Calculated properties

Q: What does r2SCAN give for Mg1 Pt2 Sc1 Y1 (space group I-4m2) ((001) plane strained biaxially by +1.5%, remaining dimensions unchanged)?
A: The average nearest-neighbor distance is 2.798 Å, the shortest Y nearest-neighbour distance is 3.247 Å and the first-shell Y bond distance (max.) is 3.247 Å.

Q: What does r2SCAN give for Ru1 Si1 Ti1 (space group Pnma)?
A: The density of electronic states g(E) within roughly 0.4 eV on either side of the Fermi level is 0.443 states/eV per atom, the VRH shear modulus G is 83.83 GPa, the E_VRH is 220.9 GPa, the VRH Poisson's ratio is 0.318, the vL (polycrystal) is 6.802 km/s and the polycrystalline transverse sound velocity is 3.515 km/s.

Q: What does r2SCAN give for Zr2N (space group P42/mnm) (remark: without LO-TO splitting)?
A: The top zone-centre optical mode is 540 1/cm.

Task: estimate the SCAN+rVV10 result for ordered Mg0.2Hg0.4Zn0.4S (space group Imm2).
Answer: volume per atom 22.2 A^3/atom

Q: What does PBEsol give for ordered Sr5Mg0.5Cd0.5 (space group I4/mmm) (cell parameters taken from Ca10MgCd) (remark: without LO-TO splitting)?
A: The top zone-centre optical mode is 203 1/cm.

Task: estimate the r2SCAN result for Al3 As1 P1 Sb1 (space group P3m1) (+1.6% biaxial strain parallel to (11-20)).
Answer: strain perpendicular to the (11-20) plane -0.862 %

Task: estimate the N12 result for In1 K1 Se4 Ta1 Tl1 (space group I222).
Answer: electron band mass 1.10 m_0

Q: What does EV93 give for Ba3ZnO4 (space group R-3c)?
A: The one-third of the trace of the high-frequency dielectric tensor is 4.100, the long-wavelength index of refraction (isotropic average) is 2.025 and the ne − no is -0.047.

Task: estimate the r2SCAN+rVV10 result for ordered Ga1.5Al0.5NAs (space group R3m).
Answer: volume per atom 16.5 A^3/atom

Task: estimate the LDA result for Al3 As6 Ga2 In1 (space group Pmm2).
Answer: E_f -0.38 eV per atom

Task: estimate the optB88-vdW result for Ag1 Ga1 O2 (space group I-42d) (uniaxial strain ε = -2.4% along [110]) (remark: doubtful: the gap is so narrow that the bands may be crossed or inverted).
Answer: computed band gap Eg 0.04 eV
When unstrained Ag1 Ga1 O2 (β, cristobalite type) is measured, the band gap is 2.18 eV.

Task: estimate the AM05 result for WC-type RuB (+1% biaxial strain parallel to (10-10)).
Answer: density of electronic states g(E) within roughly 0.2 eV on either side of the Fermi level 0.266 states/eV per atom, average electron speed at the Fermi level 6.741 10⁵ m/s, ΔE vs. the undeformed cell 4.205 meV/atom and avg. in-plane stress (+ = tension) 6.984 GPa

Task: estimate the HSE06 result for Ag1 Ga1 Sr1 Zn1 (space group R3m) (cell parameters taken from SrPdZnGa).
Answer: computed band gap Eg 0.00 eV

Q: What does rVV10 give for B1 P1 (space group P-6m2) (uniaxial strain ε = -1% along [1-100]) (remark: without LO-TO splitting)?
A: The top zone-centre optical mode is 974 1/cm.
In the lab, unstrained B1 P1 (zinc blende, F-43m) shows a highest zone-centre phonon of 794 cm⁻¹ (300 K, Raman scattering).

Task: estimate the HSE06 result for Cd1 Fe9 Zn2 (space group Cmmm).
Answer: computed band gap Eg 0.00 eV

Q: What does rSCAN give for Al1 Ti2 (space group Immm) (remark: doubtful: it includes the strain energy of another functional's geometry)?
A: The E_f is -0.32 eV per atom.

Task: estimate the r2SCAN result for NiPdSi4 (space group P4/mmm).
Answer: calculated density 5.309 g cm⁻³, average nearest-neighbor distance 2.375 Å, mean bond length at the Ni site for 8-fold coordination 2.352 Å and mean bond length at the Pd site for 8-fold coordination 2.490 Å

Task: estimate the HSE06 result for Ga2 In1 P1 Sb2 (space group I-4m2) (cell parameters taken from InGa2PAs2).
Answer: computed minimum vertical band gap 0.804 eV

Task: estimate the PET-OMAD-S (machine-learned potential) result for Mo1 Nb1 (space group Fd-3m).
Answer: E_f -0.08 eV per atom

Task: estimate the r2SCAN+SOC result for Al2 Lu1 Si2 (space group P-3m1).
Answer: volume per atom 19.2 A^3/atom

Q: What does optB86b-vdW give for B1 Ca1 P1 Pt2 (space group I4mm)?
A: The volume per atom is 14.9 A^3/atom.

Task: estimate the r2SCAN result for Zr4AuCu (space group I422).
Answer: volume per atom 20.1 A^3/atom

Task: estimate the SCAN result for Al2 Cu1 Rh1 (space group Fm-3m).
Answer: volume per atom 12.9 A^3/atom

Task: estimate the r2SCAN+SOC result for Hg7 S1 Te6 (space group R-3m).
Answer: computed band gap Eg 0.00 eV

Q: What does HSE06 give for ZnSnPAs (space group I212121)?
A: The E_f is -0.26 eV per atom.

Q: What does r2SCAN+rVV10 give for In1 Ni1 Ru1 Sc1 (space group F-43m)?
A: The volume per atom is 15.7 A^3/atom.

Q: What does PBEsol give for CaZrP2 (space group R-3m) (remark: without LO-TO splitting)?
A: The top zone-centre optical mode is 327 1/cm.

Q: What does r2SCAN give for Au2 Mg3 Sc3 (space group P-62m) (cell parameters taken from Mg3Sc3Rh2)?
A: The electrical resistivity at 300 K is 41.5 micro-ohm cm.

Task: estimate the PBEsol result for Ba1 Br5 Sb1 Sr3 (space group Imm2).
Answer: softest optical mode frequency at q = 0 (negative if unstable) 34.83 1/cm, one-third of the trace of the high-frequency dielectric tensor 4.425 and long-wavelength index of refraction (isotropic average) 2.103

Q: What does AM05 give for Cu3 O6 Sc2 Y1 (space group C2/m)?
A: The volume per atom is 13.5 A^3/atom.

Task: estimate the r2SCAN result for Bi1 K2 Mg2 P1 (space group P4mm).
Answer: lattice constant a 4.662 Å, unit-cell edge length c 8.028 Å, calculated density 3.490 g cm⁻³ and average nearest-neighbor distance 3.014 Å

Task: estimate the PBEsol result for H6 Mn1 Na3 (space group R-3).
Answer: computed band gap Eg 0.00 eV